Simulation summary

We ran DFT (r2SCAN) on Co1 Cu1 Ni1 Pt1 (space group No. 47) and found that its magnetization M is 0.78 μB per atom.

When Co1 Mo1 W2 (space group No. 225) is calculated with DFT-PBEsol, the magnetization M is 0.36 μB per atom.

We ran DFT (r2SCAN) on Mn2NiGaN (space group P4/mmm) and found that its magnetization M is 1.07 μB per atom.

When Cr6 O16 Sr4 V1 (space group No. 44) is calculated with PBE+U, the magnetization M is 0.04 μB per atom.

When Cr1 Mg1 O5 V1 (space group No. 15) is calculated with PBE+U, the magnetization M is 0.38 μB per atom.

When HfVSe4 (space group Cmmm) is calculated with DFT (r2SCAN), the magnetization M is 0.19 μB per atom.

We ran DFT (LDA) on Mo1 S1 Se1 Te2 V1 (space group No. 156) (under 1 GPa pressure) and found that its magnetization M is 0.11 μB per atom.

When antiperovskite Mn3InC (space group No. 221) is calculated with r2SCAN+rVV10, the magnetization M is 1.97 μB per atom.

When Mo1 S3 Se1 V1 (space group No. 156) is calculated with optB88-vdW, the magnetization M is 0.14 μB per atom.

We ran DFT (r2SCAN) on Fe2 Th1 (space group No. 227) (under 12 GPa pressure) and found that its magnetization M is 1.15 μB per atom.

When As1 Cl1 Mn2 (space group No. 99) ((001) in-plane biaxial strain of +2.4%) is calculated with DFT (LDA), the magnetization M is 0.00 μB per atom.

We ran DFT-PBEsol on C2 Cu1 Fe7 (space group No. 123) and found that its magnetization M is 1.34 μB per atom.

We ran DFT-PBE on Au1 Ni1 (space group No. 166) ((0001) in-plane biaxial strain of -1%) and found that its magnetization M is 0.20 μB per atom.

We ran rev-vdW-DF2 on Bi1 Sn1 Te4 V1 (space group No. 160) and found that its magnetization M is 0.30 μB per atom.

We ran LDA (VWN) on a 2D form of chromium diselenide (uniaxially strained in-plane by +4%, normal to a shortest lattice vector, remaining dimensions unchanged) and found that its magnetization M is 0.70 μB per atom.

We ran DFT (r2SCAN) on Mn2Ir4HgGe (space group R-3m) and found that its magnetization M is 1.06 μB per atom.

When Ni4 Pd1 (space group No. 166) (FM) is calculated with DFT-PBE, the magnetization M is 0.56 μB per atom.

We ran DFT-PBE on Mn2 Ni3 Rh3 (space group No. 115) and found that its magnetization M is 0.82 μB per atom.

We ran DFT-PBEsol on VPt3 (space group Pm-3m) (-1.5% biaxial strain in the (111) plane) and found that its magnetization M is 0.32 μB per atom. Measurements on unstrained VPt3 (Cu3Au type, Pm-3m) find a saturation moment per atom of 0.0253 μB (atomically ordered).

We ran HSE06@PBE on Ag2 Cl6 Re1 (space group No. 148) ((0001) in-plane biaxial strain of -2.4%, no out-of-plane cell relaxation) and found that its magnetization M is 0.33 μB per atom.

When iron monoboride (space group No. 62) (under uniaxial strain of -2.4% in the [010] direction) is calculated with WC, the magnetization M is 0.57 μB per atom. When unstrained FeB (Pnma) is measured, the saturation moment per atom is 0.56 μB (extrapolated to 0 K).

When manganese nickel nitride (space group No. 115) is calculated with DFT-PBEsol, the magnetization M is 0.00 μB per atom.

When ilmenite-type manganese metastannate ((0001) in-plane biaxial strain of -2.25%, no out-of-plane cell relaxation) is calculated with DFT (r2SCAN), the magnetization M is 0.00 μB per atom.

When L12 Ni3Fe (space group No. 221) is calculated with AM05, the magnetization M is 1.16 μB per atom. Experimentally, it has a saturation moment per atom of 1.183 μB (magnetic induction).